According to AM05, V5B2Si T2 phase (ε_biax = -1% in the (001) plane) has an atomic volume of 11 Å^3/atom. In experiments on unstrained V5B2Si (I4/mcm), the volume is 11.38 Å³/atom (diffraction).
At the DFT-PBE level, Ti2N2S in Cmc21 shows an atomic volume of 18 Å^3/atom.
According to PET-MAD-S 1.6 (machine-learned potential), TaZrPt2Te8 in P2/m, monoclinic (remark: doubtful: it relaxed to a cell whose proportions differ from the given one's by over 8%) has an atomic volume of 29 Å^3/atom.
At the DFT-r2SCAN level, TaGeC2 in P3m1, trigonal shows an atomic volume of 13 Å^3/atom.
According to PET-OMat-S (machine-learned potential), Hf2NiCu in Amm2, orthorhombic has an atomic volume of 17 Å^3/atom.
According to DFT-PBEsol, Na2ZnBr4 in Pnma, orthorhombic (ε_biax = -1.6% in the (001) plane) has an atomic volume of 29 Å^3/atom. Measurements on unstrained Na2ZnBr4 (Pnma) find a volume of 29.81 Å³/atom (diffraction).
At the SevenNet-l3i5 (machine-learned potential) level, Pd7Ge2Si2 in P3m1 shows an atomic volume of 16 Å^3/atom.
At the DFT-PBEsol level, ZrWC2 in P-6m2, hexagonal shows an atomic volume of 12 Å^3/atom.
At the CHGNet 0.3.0 (machine-learned potential) level, rutile-type tantalum dioxide shows an atomic volume of 12 Å^3/atom. When TaO2 (I41/a) is measured, the volume is 11.31 Å³/atom (diffraction).
According to rSCAN, Li2AuAgCd4 in R3m has an atomic volume of 18 Å^3/atom.
According to PET-MAD-S 1.6 (machine-learned potential), CsCl-type MgPd in Pm-3m has an atomic volume of 16 Å^3/atom. As measured, it has a volume of 15.78 Å³/atom (diffraction).
At the DFT-r2SCAN level, In2PSb in P4/mmm, tetragonal shows an atomic volume of 25 Å^3/atom.
According to DFT-PBE, Ge15Si in P3m1, trigonal has an atomic volume of 24 Å^3/atom.
At the PET-OMAD-S (machine-learned potential) level, Ti4CoAlN2 in P-6m2, hexagonal shows an atomic volume of 12 Å^3/atom.
According to PET-OMat-S (machine-learned potential), chalcopyrite CuInSe2 in I-42d has an atomic volume of 25 Å^3/atom. As measured, it has a volume of 24.30 Å³/atom (293 K, diffraction).
At the PBE+D3(BJ) level, TaWSSe3 in P3m1, trigonal shows an atomic volume of 20 Å^3/atom.
At the DFT-PBEsol level, RbMgHBr2 in Pmmm, orthorhombic shows an atomic volume of 24 Å^3/atom.
According to non-SCC DFTB (tight binding), SiO2 in Fddd (+0.5% biaxial strain in the (001) plane) has an atomic volume of 13 Å^3/atom. In the lab, unstrained SiO2 (P3121) shows a volume of 12.62 Å³/atom (diffraction).
At the DFT-PBE level, barium aluminum tantalate in P4/mmm, tetragonal shows an atomic volume of 13 Å^3/atom.
At the MACE-MPA-0 (machine-learned potential) level, AgAuCuBi in P3m1, trigonal shows an atomic volume of 21 Å^3/atom.
According to DFT-PBE, Ba2LaTaO6 in R-3, rhombohedral has an atomic volume of 17 Å^3/atom.
According to DFT-PBEsol, CuNi4FeS8 in F-43m, cubic (+2% uniaxial strain parallel to [111]) has an atomic volume of 15 Å^3/atom.
At the SevenNet-0 (machine-learned potential) level, In2Ga2AlN5 in R3m, rhombohedral shows an atomic volume of 11 Å^3/atom.
At the rigid-ion Morse (force field) level, BST50 in P4/mmm, tetragonal (+1.5% uniaxial strain parallel to [001]) shows an atomic volume of 13 Å^3/atom.